Crystal & Space group & Theory & Result & measured \\
\hline
CsBiHg2Br6 & Pc & HSE06 hybrid DFT & calculated band gap 2.91 eV & - \\
AgSiAsTe & I2_12_12_1 & r²SCAN+rVV10 & volume 25.6 Å³ per atom & - \\
Cs5Co2O7 & P2_1/c & r²SCAN+U & energy of formation -1.30 eV per atom & - \\
Cs3MnBr5 & I4/mcm & r²SCAN+rVV10 & energy of formation -1.81 eV per atom & - \\
SrCa2SnS4 & P4/mmm & r2SCAN meta-GGA & volume 24.7 Å³ per atom & - \\
TlAgTe & P-62m & DFT (PBE) & density 8.57 g/cm³; energy above competing phases 59 meV/atom; cohesive energy 2.47 eV/atom; states at Fermi level 0.13 per eV per atom & - \\
RbLuHf2O6 & Pmc21 & HSE06 hybrid DFT & calculated band gap 5.99 eV & - \\
Ba3Tl2Pb7 & C2/m & r2SCAN meta-GGA & volume 34.1 Å³ per atom & - \\
TiOF & I4_1md & r2SCAN meta-GGA & energy of formation -3.25 eV per atom & - \\
SrHgSiS4 & Ama2 & DFT (PBE) & calculated band gap 1.99 eV & - \\
SiP2O7 & P6_3/m & r2SCAN meta-GGA & net moment 0.00 μB per atom & - \\
Li3Ga4 & P-4m2 & r2SCAN meta-GGA & net moment 0.00 μB per atom & - \\
Ca2Zn3Ga & P6_3/mmc & DFT-LDA & energy of formation -0.38 eV per atom & - \\
TaCo3 & R-3m & DFT (PBE) & volume 12.0 Å³ per atom & volume = 12.21 Å³/atom (diffraction) \\
CsTmCdTe3 & Cmcm & r2SCAN meta-GGA & density 5.85 g/cm³; energy above competing phases -14 meV/atom & density = 6.036 g/cm³ (orthorhombic, X-ray density) \\
CsHSO3 & R3m & r2SCAN meta-GGA & net moment 0.00 μB per atom & - \\
La2Rh2Sn & P4/mbm & DFT (PBE) & energy of formation -0.78 eV per atom & - \\
Rb2PdH4 & P4_2/mnm & DFT (PBE) & volume 21.9 Å³ per atom & volume = 20.60 Å³/atom (diffraction) \\
Rb2Mn3S4 & Ibam & r²SCAN+rVV10 & net moment 0.00 μB per atom & - \\
K4RhO5 & I4 & r2SCAN meta-GGA & volume 17.3 Å³ per atom & - \\
MgVF4 & Cmmm & r²SCAN+U & largest atomic moment 2.28 μB; magnetisation 0.00 T; lead of parallel spins over the best other order -25 meV per magnetic atom & - \\
VMo2C2 & Pbcn & r2SCAN meta-GGA & shear modulus 158 GPa; Young's modulus 400 GPa & - \\
Np2AsPo & R-3m & DFT (PBE) & net moment 1.04 μB per atom & - \\
RaThF6 & R-3 & r²SCAN+rVV10 & calculated band gap 7.28 eV & - \\